First-principles data

MgLiNaS2 in I-4m2 by TPSSh => theoretical minimum direct energy gap 3.705 eV
HgCd3ZnTe5 in R3m by HSE06 => theoretical minimum direct energy gap 1.043 eV
Ge2N2O in Imm2, +0.8% biaxial strain in the (001) plane by HSE06 => theoretical minimum direct energy gap 4.481 eV
Ti2Mg2SrO7 in Imm2, uniaxial [100] strain of -2% by LDA => theoretical minimum direct energy gap 2.988 eV
KGeSb in P6_3mc by LDA (VWN) => theoretical minimum direct energy gap 0.275 eV
ordered AuBr0.5I0.5 in P4_2cm by B1WC => theoretical minimum direct energy gap 2.471 eV
La2S3 in R-3, on the lattice of Lu2S3 by WC => theoretical minimum direct energy gap 1.772 eV; vs measured: unstrained La2S3 (γ, Th3P4-defect structure, I-43d): optical gap = 2.8 eV
AgRb2AsF6 in Fm-3m, constrained to the Rb2NaAsF6 lattice by HSE06 => theoretical minimum direct energy gap 4.703 eV
ScCa2IO6 in R3 by HSE06 => theoretical minimum direct energy gap 4.059 eV
Ga5AlSb6 in P3m1 by PBEsol (remark: doubtful: the gap is so narrow that the bands may be crossed or inverted) => theoretical minimum direct energy gap 0.076 eV
Sr2AlNbO6 (strontium aluminum niobate) in I4/m, uniaxial [110] strain of +2.4% by DSH+SOC => theoretical minimum direct energy gap 5.688 eV
AgAcOSe in P4/nmm, +1.5% (110) biaxial strain, out-of-plane dimension fixed by HSE06 => theoretical minimum direct energy gap 1.887 eV
ordered PbHg0.5Zn1.5O3 in P3m1 by HSE06 => theoretical minimum direct energy gap 1.352 eV, harmonic average of the effective mass of holes over crystal directions 2.528 m_0
zircon-type scandium orthophosphate by HSE03 => theoretical minimum direct energy gap 6.714 eV
PbZnSSe in P63mc, at 2 GPa by r2SCAN+rVV10 => theoretical minimum direct energy gap 1.835 eV
Al2B3N5 in R3m, at p = 5 GPa by GW (G₀W₀@PBEsol) => theoretical minimum direct energy gap 5.140 eV
Sn2SrTe3 in P-3m1 by r2SCAN => theoretical minimum direct energy gap 0.902 eV
AlB2P2Sb in P3m1 by BEEF-vdW => theoretical minimum direct energy gap 0.504 eV
Bi2WO6 (BWO) in Aea2, uniaxial [010] strain of -1.5% by GW (G₀W₀@HSE06) => theoretical minimum direct energy gap 3.728 eV
ScGaO3 in R3c by WC => theoretical minimum direct energy gap 3.938 eV
theta-aluminium oxide, +2% (001) biaxial strain, out-of-plane dimension fixed by PBEsol => theoretical minimum direct energy gap 4.414 eV; vs measured: unstrained Al2O3 (α, R-3c): band gap = 8.8 eV (300 K)
ordered Ba1.5Sr0.5CdS3 in Cm by HISS => theoretical minimum direct energy gap 3.611 eV
SrHfO3 in Cmcm by HSE06 => theoretical minimum direct energy gap 5.611 eV; vs measured: SrHfO3 (Pnma): band gap = 6.1 eV (film, spectroscopic ellipsometry)
TiSO in P2_12_12 by HISS => theoretical minimum direct energy gap 1.672 eV